Within SCAN, Ge4Se3Te in Pm is found to have a mh* (harmonic average over directions) of 0.374 m0.
In the lab, unstrained CdTe (F-43m) shows a highest zone-centre phonon of 141 cm⁻¹ (Raman scattering). wurtzite cadmium telluride in No. 186 (+1% biaxial strain in the (0001) plane, other dimensions held) was studied in Stillinger-Weber (force field) (remark: without LO-TO splitting), where its highest optical phonon frequency at Γ equals 200 cm-1.